Within SevenNet-0 (machine-learned potential), HgMg₃S₃Se (space group P3m1) is found to have an incompressibility of 47 GPa. In₂SSeTe (space group R3m) was studied in HSE, where its calculated band gap equals 0.00 eV. InGaAsSb (space group P3m1) (+1% biaxial strain in the (0001) plane) was studied in GGA-PBE, where its strain along the (0001) plane normal equals -0.457 %. Measurements on Ti2N (P42/mnm) find a formation enthalpy of -397.4 kJ/mol, or -1.373 eV/atom (handbook value quoted as experimental). Within GGA-PBE, epsilon-dititanium nitride is found to have an enthalpy of formation of -1.33 eV per atom. Within GGA-PBE, VTi3Si4 (space group Pmmm) is found to have a calculated band gap of 0.00 eV. Within MACE-MPA-0 (machine-learned potential), MnFePdNi5 (space group P4/mmm) (+1.6% biaxial strain in the (100) plane) is found to have a volume per atom of 12.2 A^3/atom. ZrHfO4 (space group P21/c) (-1.5% uniaxial strain along [001]) was studied in GGA-PBEsol (remark: without LO-TO splitting), where its maximum zone-center phonon frequency (no LO-TO splitting) equals 782 cm⁻¹. Sc₃InAlN₅ (space group R3m) (+2.4% biaxial strain in the (0001) plane) was studied in DFT-LDA, where its volume per atom equals 11.0 A^3/atom. In₂CdF₄ (space group I4/mmm) was studied in LDA+U, where its calculated band gap equals 2.42 eV. Within GGA-PBEsol, CsRbBr2 (space group P4/mmm) is found to have an electron effective mass m* of 0.32 m_e. WMo (space group Cmmm) (-1.6% uniaxial strain along [001]) was studied in AM05, where its volume per atom equals 15.4 A^3/atom. Within GGA-PBEsol, iridium oxide (space group P4₂/mnm) (-1.5% biaxial strain in the (001) plane) is found to have a strain along the (001) plane normal of 0.975 %. Within GGA-PBEsol, SnGeSeTe (space group P4mm) (-1.5% uniaxial strain along [100]) is found to have an energy relative to the unstrained structure of 1.006 meV/atom and an axial stress under uniaxial loading (tensile positive) of -0.784 GPa. TiSn₃O₈ (space group I4̄2m) was studied in LAK, where its m_h* (harmonic average over directions) equals 2.069 m_e. Within PBE+D3(BJ), W₄S₇Se (space group P3m1) (+0.8% uniaxial strain along [1-100]) is found to have an energy relative to the unstrained structure of 0.726 meV/atom and an axial stress under uniaxial loading (tensile positive) of 1.826 GPa. Within revTPSS, Pt₃PdGeSi₃ (space group Pm) (remark: doubtful: it includes the strain energy of another functional's geometry) is found to have an enthalpy of formation of -0.64 eV per atom.